Task: estimate the SevenNet-l3i5 (machine-learned potential) result for ZnHgF₃ in R3̄c.
Answer: E_f -1.8 eV atom⁻¹

Q: What does DFT (PBEsol) give for ZrCrN₂ in P3̄m1 (remark: not the ground state)?
A: The magnetic moment per atom is 0.6 μB/atom.

Q: What does DFT (r2SCAN) give for Ti₃CoNi₄Si₄ in Pm?
A: The E_f is -0.7 eV atom⁻¹.

Q: What does rev-vdW-DF2 give for SrPbCl4 in P4/nmm?
A: The E_f is -1.9 eV atom⁻¹.

Task: estimate the HSE06@PBE result for Pb₂BiTaO₆ in Amm2 (remark: doubtful: the step to a band edge, which was taken from another method's bands, may not hold here).
Answer: computed smallest direct gap 2.800 eV

Task: estimate the DFT (r2SCAN) result for Mn3Fe9O16 in Pmm2.
Answer: largest local spin magnetic moment μ_spin 4.410 μB

Task: estimate the DFT (PBEsol) result for Li₂Cu₂NCl in Immm (biaxial ε∥ = +1%, (010) plane).
Answer: longest Li–X distance (X = first-shell neighbor) 2.017 Å and strain perpendicular to the (010) plane -0.544 %

Q: What does hybrid DFT (HSE06) give for Mg5ZnO6 in P2/m (+1.5% shear strain between [001] and [100])?
A: The computed bandgap energy is 5.2 eV.

Task: estimate the DFT (r2SCAN) result for SbAlO3 in P4mm.
Answer: directional harmonic mean hole mass ⟨1/mh*⟩⁻¹ 0.447 mₑ

Q: What does GFN1-xTB (tight binding) give for Ga₃AlIn₂N₆ in P31m (uniaxial strain ε = -1.5% along [11̄00])?
A: The volume is 14 Å^3/atom.

Task: estimate the GLLB-SC result for a sheet of Mo2S3Te.
Answer: computed smallest direct gap 2.002 eV

Task: estimate the GW (G0W0@PBE) result for In₂GaP₃ in I4̄m2.
Answer: computed bandgap energy 1.5 eV

Task: estimate the PBE+D4 result for ordered AlP₀.₅As₀.₅ in R3m (ε = -1.5% along [11̄00], all other strain components zero).
Answer: energy difference ΔE with respect to the unstrained lattice 2.282 meV atom⁻¹ and axial stress under uniaxial loading (tensile positive) -2.284 GPa

Q: What does GFN1-xTB (tight binding) give for ordered W₀.₅Mo₀.₅Se₂ in Pmmn (uniaxial strain ε = -1% along [010])?
A: The frequency of the lowest Γ-point optical mode (negative values denote imaginary frequencies) is 22.81 cm^-1.

Task: estimate the DFT (PBEsol) result for TaBi₂SbO₁₀ in P4mm (under 4.5 GPa).
Answer: (V − V0)/V0 -6.693 %

Q: What does DFT (r2SCAN) give for In₂AlAs₃ in P3m1?
A: The bulk modulus K is 63 GPa.

Task: estimate the DFT (PBEsol) result for LiAgCl₂ in R3̄m.
Answer: E_f -1.1 eV atom⁻¹

Task: estimate the DFT (PBEsol) result for MnNiP in P-62m.
Answer: magnetic moment per atom 0.7 μB/atom

Q: What does PBE+D3(BJ) give for WS₂ in P6₃/mmc (under 1 GPa)?
A: The volume is 17 Å^3/atom.
In the lab, WS2 (P63/mmc) at ambient pressure shows a volume of 17.68 Å³/atom (diffraction).

Task: estimate the r²SCAN+D3(BJ) result for YIn₃O₆ in R3.
Answer: E_f -2.4 eV atom⁻¹

Task: estimate the SevenNet-l3i5 (machine-learned potential) result for HgZn4Se3Te2 in R3m.
Answer: frequency of the lowest Γ-point optical mode (negative values denote imaginary frequencies) 19.27 cm^-1

Task: estimate the PET-MAD-S 1.6 (machine-learned potential) result for ordered Cd₀.₇₅Zn₀.₂₅Se in P3m1 (uniaxial strain ε = +1.5% along [112̄0]).
Answer: energy difference ΔE with respect to the unstrained lattice 0.864 meV atom⁻¹ and axial stress under uniaxial loading (tensile positive) 0.709 GPa

Task: estimate the DFT (PBEsol) result for anti-CdI2-type Ti₂O in P3̄m1 (biaxial ε∥ = -1.5%, (0001) plane).
Answer: computed bandgap energy 0.0 eV

Task: estimate the optB86b-vdW result for ordered PbSe₀.₂₅Te₀.₇₅ in C2/m (remark: doubtful: it includes the strain energy of another functional's geometry).
Answer: E_f -0.4 eV atom⁻¹

Q: What does PET-OMat-S (machine-learned potential) give for VWN₂ in Imm2?
A: The E_f is -0.8 eV atom⁻¹.

Q: What does MACE-MPA-0 (machine-learned potential) give for BeHgZn₂Te₄ in Pm?
A: The E_f is -0.3 eV atom⁻¹.

Q: What does GFN1-xTB (tight binding) give for ordered Ge₀.₂₅Si₀.₇₅C in P3m1?
A: The CBM effective mass is 0.50 mₑ.

Q: What does RPBE give for Pb2ZrHfO6 in P4mm?
A: The volume is 15 Å^3/atom.

Q: What does DFT (PBE) give for TiSiS₄ in P2?
A: The volume is 32 Å^3/atom.

Task: estimate the MS2 result for ordered Sn₀.₂₅Ge₀.₇₅Te in Pm (biaxial ε∥ = +3%, (001) plane).
Answer: computed smallest direct gap 0.451 eV

Task: estimate the DFT (PBEsol) result for LuScTa₂O₈ in P2.
Answer: E_f -3.3 eV atom⁻¹

Q: What does DFT (PBEsol) give for WFe in Cmmm?
A: The density of states N(E) averaged over approximately EF ± 0.4 eV is 0.840 states/eV per atom and the largest local spin magnetic moment μ_spin is 1.881 μB.